First-principles data

| compound | space group | theory | result | experiment |
|---|---|---|---|---|
| Mo3Fe2O8 | P63mc, No. 186 | r2SCAN0 | a-axis length 5.724 Å; c lattice constant 10.095 Å | a = 5.78, c = 10.061 Å (hexagonal polar, 275 K, neutron powder diffraction) |
| KInTe2O6 | Pnma, No. 62 | AM05 | a-axis length 13.361 Å; lattice constant b 5.853 Å; c lattice constant 8.569 Å | a = 13.304, b = 5.834, c = 8.251 Å (298 K, diffraction, on the paper's own axes) |
| InYBa2Se5 | Cmc21, No. 36 | B3LYP | a-axis length 4.339 Å; lattice constant b 19.446 Å; c lattice constant 13.738 Å | a = 4.252, b = 18.74, c = 13.271 Å (153 K, diffraction, on the paper's own axes) |
| layered LiCoO2 | R-3m | HSE06+D3 | a-axis length 2.774 Å; c lattice constant 13.759 Å | a = 2.817, c = 14.059 Å (powder) |
| CdEuGeSe4 | Ama2, No. 40 | PBE0 | a-axis length 10.886 Å; lattice constant b 10.771 Å; c lattice constant 6.705 Å | a = 10.752, b = 10.627, c = 6.674 Å (293 K, X-ray diffraction, on the paper's own axes) |
| SrLiBO3 | P21/c, No. 14 | rev-vdW-DF2 | a-axis length 6.470 Å; lattice constant b 6.714 Å; c lattice constant 7.700 Å; angle between the a and c axes 122.57 degrees | a = 6.476, b = 6.684 Å (diffraction, on the paper's own axes) |
| GdPt | Pnma | PBE+D3 | a-axis length 6.993 Å; lattice constant b 4.517 Å; c lattice constant 5.564 Å | a = 7.164, b = 4.458, c = 5.574 Å (diffraction, on the paper's own axes) |
| hexagonal La2O2S | - | DFT-r2SCAN | a-axis length 4.058 Å; c lattice constant 6.959 Å | a = 4.049, c = 6.939 Å (single crystal) |